Simulation summary

crystal  symmetry  observed  theory  result
monoclinic NbFeO4  C2/m  NbFeO4 (alloy, Pbcn): band gap 2.08 eV (photoelectrochemical spectral response)  PBEsol+DMFT at 600 K with no U on the anions  photon energy at which an insulator's absorption reaches 5 per μm by DMFT 2.9 eV; absorption coefficient at 633 nm by DMFT 0.0 per μm; reflectance at 633 nm by DMFT 16 %; gap of the paramagnet in DMFT's optics 2.0 eV; solar absorptance of an insulator's 200 nm film by DMFT 12 %
orthorhombic VO  Pmmn  -  r²SCAN+DMFT at 600 K with no U on the anions  photon energy at which an insulator's absorption reaches 5 per μm by DMFT 2.4 eV; solar absorptance of an insulator's 200 nm film by DMFT 25 %; absorption coefficient at 633 nm by DMFT 1.0 per μm; reflectance at 633 nm by DMFT 20 %; gap of the paramagnet in DMFT's optics 2.0 eV
Ca2CoReO6  P21/c  -  PBEsol+DMFT at 600 K with no U on the anions  photon energy at which an insulator's absorption reaches 5 per μm by DMFT 1.5 eV; absorption coefficient at 633 nm by DMFT 18.7 per μm; reflectance at 633 nm by DMFT 30 %; gap of the paramagnet in DMFT's optics 1.2 eV; solar absorptance of an insulator's 200 nm film by DMFT 62 %
Co2Mn3O8  Pmn21  -  PBEsol+DMFT at 600 K with no U on the anions  photon energy at which an insulator's absorption reaches 5 per μm by DMFT 1.8 eV; absorption coefficient at 633 nm by DMFT 7.4 per μm; reflectance at 633 nm by DMFT 25 %; gap of the paramagnet in DMFT's optics 1.4 eV; solar absorptance of an insulator's 200 nm film by DMFT 48 %
columbite-(Fe) (Nb2FeO6)  -  band gap 2.08 eV (columbite, Fe2+ to Nb5+ charge transfer)  PBEsol+DMFT at 600 K with no U on the anions  photon energy at which an insulator's absorption reaches 5 per μm by DMFT 2.8 eV; absorption coefficient at 633 nm by DMFT 3.2 per μm; reflectance at 633 nm by DMFT 21 %; gap of the paramagnet in DMFT's optics 1.5 eV; solar absorptance of an insulator's 200 nm film by DMFT 28 %
Fe2(C2O4)(HPO4)2·4H2O  P21/c  -  PBEsol+DMFT at 600 K with no U on the anions  photon energy at which an insulator's absorption reaches 5 per μm by DMFT 4.6 eV; absorption coefficient at 633 nm by DMFT 0.0 per μm; reflectance at 633 nm by DMFT 6 %; gap of the paramagnet in DMFT's optics 2.7 eV; solar absorptance of an insulator's 200 nm film by DMFT 1 %
tetragonal Mn4Y8Ba5O21  I4/m  -  PBEsol+DMFT at 600 K with no U on the anions  photon energy at which an insulator's absorption reaches 5 per μm by DMFT 3.6 eV; absorption coefficient at 633 nm by DMFT 0.0 per μm; reflectance at 633 nm by DMFT 14 %; gap of the paramagnet in DMFT's optics 2.1 eV; solar absorptance of an insulator's 200 nm film by DMFT 5 %
Co3Cr4(PO4)6  P-1  -  r²SCAN+DMFT at 600 K with no U on the anions  photon energy at which an insulator's absorption reaches 5 per μm by DMFT 3.7 eV; solar absorptance of an insulator's 200 nm film by DMFT 3 %; absorption coefficient at 633 nm by DMFT 0.0 per μm; reflectance at 633 nm by DMFT 9 %; gap of the paramagnet in DMFT's optics 2.7 eV